DFT results

Formula, Symmetry, Case, Functional, Remark, Result, experiment
KBa2SbO, P4/mmm, -, ωB97X, -, volume 31.4 Å³/atom, -
Pb2CdSnSe4, R3m, "+1.6% uniaxial strain along [0001], other dimensions held", HSE, without LO-TO splitting, highest zone-center phonon frequency 160 cm-1, -
Hf3TaNb2Au2, I4mm, -, GGA-PBEsol, -, formation energy -0.24 eV/atom, -
orthorhombic ruthenium diboride, -, under biaxial strain of +0.5% in the (010) plane, r²SCAN, -, phonon-limited resistivity at 300 K 30.0 μΩ cm, "unstrained RuB2 (orthorhombic layered, puckered boron honeycomb, Pmmn): resistivity = 22.5 μΩ cm (315 K, electrical transport)"
GaAl5As6, C222, on the lattice of GaAl5P6, TASK, -, calculated smallest direct gap 2.218 eV, -
MnFe3, Pm-3m, -, HSE, -, volume 13.6 Å³/atom, -
Cs3Au2I, Immm, "uniaxially strained by -3% along [001], zero transverse strain", HSE, -, mean distance to the nearest neighbour 3.702 Å; shortest distance from Cs to its first shell of neighbours 3.672 Å; longest distance from Cs to its first shell of neighbours 3.823 Å, -
Sb2SSe2, C2/m, -, rVV10, doubtful, hole mass (harmonic mean over directions) 0.382 m_e, -
tetragonal yttrium dicarbide, -, "uniaxially strained by +2% along [110], zero transverse strain", CHGNet 0.3.0 (machine-learned potential), without LO-TO splitting, highest zone-center phonon frequency 1640 cm-1, -
Li4AgNI2, Immm, -, HSE, -, volume 21.2 Å³/atom, -
ZrSn3TeSe7, Pm, -, HSE, doubtful: it includes the strain energy of another functional's geometry, formation energy -0.54 eV/atom, -
K2AgIrCl6, P-3m1, -, HSE, -, formation energy -1.25 eV/atom, -
TiRhAg2, I4/mmm, -, MACE-MPA-0 (machine-learned potential), -, bulk modulus 139 GPa, -
YLuCo2, Pm, -, SevenNet-l3i5 (machine-learned potential), -, highest zone-centre vibration of the computed cell 194.9 cm⁻¹; energy of mixing from YCo and LuCo in the Cmcm structure 4.320 meV/atom, -
Ba2Ca2As2O, I4/mmm, -, GGA-PBEsol, -, lattice constant a 4.664 Å; lattice constant c 16.84 Å; density 4.721 g/cm³; mean distance to the nearest neighbour 2.710 Å, -
Ag2Ga2GeO6, C2/m, at 12 GPa, PET-OMAD-S (machine-learned potential), without LO-TO splitting, highest zone-center phonon frequency 643 cm-1, -
Ag2HgGeTeS3, Cm, -, HSE, -, energy of mixing from Ag2HgGeS4 and Ag2HgGeTe4 in the I-42m structure 16.08 meV/atom, -
HfSn2S6, P-31m, constrained to the HfTi2S6 lattice, HSE06+D3(BJ), -, calculated band gap 1.44 eV, -
Na2InGaSe4, I-4, -, WC, -, mean electron effective mass 0.21 m_e, -
TiPSe, Immm, -, HSE, -, calculated band gap 0.00 eV, -
yttrium platinum antimonide (YPtSb), F-43m, -, r²SCAN, -, hole mass (harmonic mean over directions) 0.093 m_e, -
Nb3Co, Pm-3n, -, GGA-PBEsol, without LO-TO splitting, highest zone-center phonon frequency 321 cm-1, -
Ti3W5, Cmmm, -, HISS, -, density of states within about 0.2 eV of the Fermi level 0.949 states/eV per atom, -
Ba2Ga3Si, P6/mmm, "(11-20) plane strained biaxially by -3%, remaining dimensions unchanged", r²SCAN, -, "density of states within about 0.4 eV of the Fermi level 0.440 states/eV per atom; energy relative to the unstrained cell 19.56 meV/atom; mean in-plane stress, positive in tension -3.980 GPa", -
AlN, F-43m, -, PET-OMAD-S (machine-learned potential), -, longitudinal speed of sound in a polycrystal 10.34 km/s; transverse speed of sound in a polycrystal 5.939 km/s; elastic Debye temperature 896.8 K, "AlN (P63mc): Debye temperature = 1150 K (298 K); AlN (wurtzite, P63mc): longitudinal speed of sound = 11354 m/s, transverse speed of sound = 6.333 km/s"
ScZnAlO4, R3m, uniaxial [0001] strain of +2.4%, rVV10, -, calculated band gap 2.82 eV, -
Ra4SrO5, I4/m, -, SOGGA, doubtful, mean electron effective mass 0.51 m_e, -
TaAu, P4/mmm, -, EAM (force field), doubtful: it relaxed to a cell whose proportions differ from the given one's by over 8%; without LO-TO splitting, highest zone-center phonon frequency 108 cm-1, -
SrCa2TeO6, R-3, -, optPBE-vdW, -, volume 14.8 Å³/atom, -
CaCd5As4, P-3m1, -, GGA-PBEsol, -, formation energy -0.30 eV/atom, -
SrCuPb, I41md, -, HSEsol, -, calculated band gap 0.00 eV, -
In3Ga3Al2P8, R3m, -, r²SCAN, -, lowest optical phonon at the zone centre (negative if imaginary) 33.94 cm⁻¹; mean lattice thermal conductivity at 300 K 27.10 W/(m K); lattice thermal conductivity across the c axis at 300 K 32.41 W/(m K); lattice thermal conductivity along the c axis at 300 K 16.48 W/(m K); mean lattice thermal conductivity at 300 K with a single isotope of each element 27.53 W/(m K), -